First-principles data

When RbSc5Te8 (rubidium scandium telluride) (space group C2/m, monoclinic) is calculated with PBEsol, the volume is 30 Å³ per atom.
When C16H28CuN2O2 (space group C2/c, monoclinic) (-1.5% isotropic strain within the (100) plane) is calculated with rVV10, the volume is 8 Å³ per atom. Experiment gives unstrained C16H28CuN2O2 (C2/c) a volume of 9.14 Å³/atom (173 K, diffraction).
We ran MACE-MPA-0 (machine-learned potential) on the Au-Al compound Au3Al (space group Immm, orthorhombic) (remark: doubtful: it relaxed to a cell whose proportions differ from the given one's by over 8%) and found that its volume is 17 Å³ per atom.
We ran PET-OMat-S+D3(BJ) (machine-learned potential) on Cl6 Pt1 S2 (space group P-1, triclinic) (at a pressure of 4 GPa) and found that its volume is 21 Å³ per atom.
We ran r²SCAN on Pb5 S2 Se2 Te1 (space group R3m, rhombohedral) and found that its volume is 29 Å³ per atom.
We ran MACE-MPA-0 (machine-learned potential) on the Li-Mg-Al compound LiMgAl4 (space group F-43m, cubic) and found that its volume is 19 Å³ per atom.
We ran r²SCAN on the Cd-Ni compound Cd6Ni (space group R-3, rhombohedral) and found that its volume is 19 Å³ per atom.
When the La-Cd-In-Al compound LaCdIn2Al4 (space group P4/mmm, tetragonal) is calculated with r²SCAN, the volume is 23 Å³ per atom.